DFT results

## orthorhombic NiSc₂Si₂ (#71)
r2SCAN meta-GGA results
shear modulus μ: 83 GPa
E-modulus: 203 GPa

## monoclinic GeNaO₅Ta (#15)
r2SCAN meta-GGA results
shear modulus μ: 52.9 GPa
E-modulus: 133 GPa

## tetragonal BiMgRb (#129)
r2SCAN+rVV10 results
shear modulus μ: 12.8 GPa
E-modulus: 32.3 GPa

## anti-Ruddlesden-Popper Ba₄OSb₂
r2SCAN meta-GGA results
shear modulus μ: 23 GPa
E-modulus: 57 GPa

## tetragonal F₄S₂Yb₃ (#139)
GGA-PBE results
shear modulus μ: 42 GPa
E-modulus: 109 GPa

## hexagonal B₃P₅W (#186)
r2SCAN meta-GGA results
shear modulus μ: 142.7 GPa
E-modulus: 332 GPa

## trigonal Bi₂LaLi₂Na (#164)
r2SCAN meta-GGA results
shear modulus μ: 29.8 GPa
E-modulus: 70.3 GPa

## hexagonal BLiMg (#194)
r2SCAN meta-GGA results
shear modulus μ: 32 GPa
E-modulus: 77 GPa

## tetragonal HgK₂O₂ (#139)
r2SCAN+rVV10 results
shear modulus μ: 16 GPa
E-modulus: 43 GPa

## Ti2TaMnOs4 (I4/mmm)
r2SCAN meta-GGA results
shear modulus μ: 149 GPa
E-modulus: 377 GPa

## cubic Be₄LiZn (#216)
r2SCAN meta-GGA results
shear modulus μ: 101.6 GPa
E-modulus: 225 GPa

## ZrTaP2 (P63/mmc)
r2SCAN meta-GGA results
shear modulus μ: 109 GPa
E-modulus: 269 GPa

## orthorhombic AcF₆La (#51)
r2SCAN+rVV10 results
shear modulus μ: 32 GPa
E-modulus: 89 GPa

## Na2Nb3B10 (P6/mmm)
GGA-PBE results
shear modulus μ: 120 GPa
E-modulus: 286 GPa

## orthorhombic GaGd (#63)
r2SCAN meta-GGA results
shear modulus μ: 41 GPa
E-modulus: 101 GPa

## CrReO3F3 (P1)
r2SCAN+U results
shear modulus μ: 47.2 GPa
E-modulus: 96.5 GPa

## Li2FeC (P6/mmm)
r2SCAN meta-GGA results
shear modulus μ: 47 GPa
E-modulus: 114 GPa

## orthorhombic ClLi₂N₃ (#72)
GGA-PBE results
shear modulus μ: 9 GPa
E-modulus: 25 GPa

## cubic Cu₃Sn (#221)
r2SCAN meta-GGA results
shear modulus μ: 46 GPa
E-modulus: 122 GPa
experimental value: Cu3Sn (Cmcm): Young's modulus 123.2 GPa (by the pulse-echo method); Cu3Sn (Pmmn): shear modulus 41.69 GPa (293 K, from Young's modulus and Poisson's ratio measured in compression)

## orthorhombic B₄MoSiV₃ (#59)
GGA-PBE results
shear modulus μ: 208 GPa
E-modulus: 494 GPa

## FePa2O6 (P42/mnm)
r2SCAN+U results
shear modulus μ: 43 GPa
E-modulus: 117 GPa

## tetragonal B₂Co₂La (#139)
GGA-PBE results
shear modulus μ: 82.6 GPa
E-modulus: 206 GPa

## YWO4Br (P-1)
r2SCAN+rVV10 results
shear modulus μ: 24 GPa
E-modulus: 60 GPa

## ZrMn2 (P63/mmc)
r2SCAN meta-GGA results
shear modulus μ: 80 GPa
E-modulus: 182 GPa

## orthorhombic C₂LiN₃ (#36)
r2SCAN meta-GGA results
shear modulus μ: 244 GPa
E-modulus: 582 GPa

## rhombohedral CNZr₂ (#166)
GGA-PBE results
shear modulus μ: 170 GPa
E-modulus: 412 GPa

## tetragonal Al₅LaPtTi₂ (#99)
r2SCAN meta-GGA results
shear modulus μ: 64 GPa
E-modulus: 160 GPa

## triclinic GeHf₂O₆ (#2)
r2SCAN meta-GGA results
shear modulus μ: 81.1 GPa
E-modulus: 209 GPa

## tetragonal AgFSSr (#129)
r2SCAN meta-GGA results
shear modulus μ: 32 GPa
E-modulus: 82 GPa

## tetragonal GdIn (#123)
r2SCAN meta-GGA results
shear modulus μ: 23 GPa
E-modulus: 60 GPa

## antifluorite beryllium carbide
r2SCAN meta-GGA results
shear modulus μ: 242.7 GPa
E-modulus: 523 GPa
experimental value: Young's modulus 310 GPa (fibre, tensile modulus)

## monoclinic MnSSb (#14)
GGA-PBE results
shear modulus μ: 70 GPa
E-modulus: 170 GPa